Simulation summary

Task: estimate the revTPSS result for trigonal ZrTa2C3 (zirconium tantalum carbide) in P-3m1.
Answer: cell volume per atom 11.6 Å3/atom

Q: What does DFT (r2SCAN) give for Ti2Sn3 in Cmce?
A: The cell volume per atom is 20.9 Å3/atom.

Task: estimate the DFT (r2SCAN) result for orthorhombic KLiTiF6 (potassium lithium titanium fluoride) in Pnma.
Answer: cell volume per atom 13.8 Å3/atom

Task: estimate the DFT (r2SCAN) result for zeta-dimanganese nitride.
Answer: cell volume per atom 11.1 Å3/atom

Q: What does r²SCAN+D4 give for C18S2F10 in P-1?
A: The cell volume per atom is 12.1 Å3/atom.
In experiments on it, the volume is 12.09 Å³/atom (90 K, diffraction).

Q: What does DFT (r2SCAN) give for orthorhombic ScNi5P2 (scandium nickel phosphide) in Immm?
A: The cell volume per atom is 12.1 Å3/atom.

Q: What does DFT (r2SCAN) give for EuTl3 in P63/mmc?
A: The cell volume per atom is 28.7 Å3/atom.
Measurements on EuTl3 (Pm-3m) find a volume of 26.26 Å³/atom (diffraction).

Q: What does r²SCAN+rVV10 give for BaMg2Se3 in Immm?
A: The cell volume per atom is 26.1 Å3/atom.

Task: estimate the r²SCAN+U result for orthorhombic lithium chromate(V) (Li3CrO4) in Pmn21.
Answer: cell volume per atom 10.4 Å3/atom

Task: estimate the DFT (r2SCAN) result for Hf3Al4C6 in R-3m.
Answer: cell volume per atom 11.9 Å3/atom

Task: estimate the DFT (r2SCAN) result for Co2Ga3 in P-3m1.
Answer: cell volume per atom 13.5 Å3/atom

Task: estimate the r²SCAN+rVV10 result for rock salt potassium bromide.
Answer: cell volume per atom 35.0 Å3/atom
In experiments on it, the volume is 35.69 Å³/atom (diffraction).

Q: What does DFT (PBEsol) give for B1 thorium monoselenide?
A: The cell volume per atom is 25.3 Å3/atom.
Measurements on ThSe (Fm-3m) find a volume of 25.19 Å³/atom (diffraction).

Q: What does DFT (r2SCAN) give for Y3Co4 in Immm?
A: The cell volume per atom is 19.3 Å3/atom.

Task: estimate the DFT (r2SCAN) result for BiPd3O6 in Cmmm.
Answer: cell volume per atom 12.4 Å3/atom

Task: estimate the HSE06+D3 result for Na3BP2 in P21/c.
Answer: cell volume per atom 21.5 Å3/atom
Experiment gives Na3BP2 (P21/c) a volume of 23.12 Å³/atom (diffraction).

Task: estimate the DFT (r2SCAN) result for monoclinic O6 Sb1 Sr2 Y1 in P21/c.
Answer: cell volume per atom 14.1 Å3/atom

Q: What does DFT (r2SCAN) give for cubic intermetallic MgMnCo4 in F-43m?
A: The cell volume per atom is 12.7 Å3/atom.

Q: What does DFT (r2SCAN) give for orthorhombic intermetallic Ca3Ag4Al7 in Immm?
A: The cell volume per atom is 20.2 Å3/atom.

Task: estimate the r²SCAN+U result for triclinic LuV2O6 (lutetium vanadium oxide) in P-1.
Answer: cell volume per atom 11.7 Å3/atom

Task: estimate the DFT (r2SCAN) result for tetragonal NaAlTe2 (sodium aluminum telluride) in I4/mcm.
Answer: cell volume per atom 29.4 Å3/atom

Task: estimate the DFT (r2SCAN) result for Y2FeCo2 in Immm.
Answer: cell volume per atom 18.1 Å3/atom

Q: What does DFT (r2SCAN) give for trigonal bismuth sesquioxide (Bi2O3) in P-3m1?
A: The cell volume per atom is 15.3 Å3/atom.
Experimentally, Bi2O3 (P-421c) has a volume of 16.91 Å³/atom (diffraction).

Task: estimate the DFT (PBEsol) result for orthorhombic intermetallic PdSn4 in Ccce.
Answer: cell volume per atom 23.6 Å3/atom
In the lab, it shows a volume of 23.55 Å³/atom (diffraction).